Computed values

According to Stillinger-Weber (force field), zinc-blende ZnSe in F4̄3m (pressurized to 0.5 GPa) has a volume of 22.6 Å³/atom. In experiments on ZnSe (F-43m) at ambient pressure, the volume is 22.55 Å³/atom (diffraction). At the r2SCAN meta-GGA level, TaGe in P63/mmc shows a volume of 21.8 Å³/atom. According to LAK, NaCl-type strontium monosulfide (+1% [001] uniaxial strain) has a volume of 28.2 Å³/atom. Experiment gives unstrained SrS (Fm-3m) a volume of 27.26 Å³/atom (diffraction). According to DFT-LDA, GaBAsSb in R3m (+2.4% (0001) biaxial strain) has a volume of 20.6 Å³/atom. At the EAM (force field) level, Ag3Pb in Pm-3m shows a volume of 20.3 Å³/atom. At the GGA-PBEsol level, rock-salt BaTe in Fm-3m (+1.5% uniaxial strain along [110]) shows a volume of 42.2 Å³/atom. Experimentally, unstrained BaTe (Fm-3m) has a volume of 42.62 Å³/atom (diffraction). According to PET-OMat-S (machine-learned potential), In2Al2P3As in P3m1 has a volume of 24.2 Å³/atom. At the GGA-PBEsol level, zinc monoxide in F4̄3m (-4.5% [111] uniaxial strain) shows a volume of 11.6 Å³/atom. In experiments on unstrained ZnO (P63mc), the volume is 11.80 Å³/atom (diffraction). According to DFT-LDA, SrGaGeH in P3m1 has a volume of 17.8 Å³/atom. According to GGA-PBEsol, 2H-zinc monosulfide (wurtzite-type initial configuration) has a volume of 19.2 Å³/atom. When it is measured, the volume is 19.81 Å³/atom (diffraction). According to r2SCAN meta-GGA, Ga₂AlAs₃ in I4̄m2 (+1.5% [100] uniaxial strain) has a volume of 23.0 Å³/atom. At the GGA-PBEsol level, RuIrAgCu in P3m1 shows a volume of 14.0 Å³/atom. According to r2SCAN meta-GGA, LiIn₂Ge in Fm3̄m has a volume of 21.9 Å³/atom. At the GGA-PBE level, InAl₂NAs₂ in I4̄m2 (+2% (001) biaxial strain) shows a volume of 20.0 Å³/atom. According to PET-OMAD-S (machine-learned potential), NbAu₇ in Im3̄m has a volume of 17.1 Å³/atom. At the GGA-PBEsol level, ordered In₀.₅Ga₀.₅N in P4̄m2 shows a volume of 13.3 Å³/atom.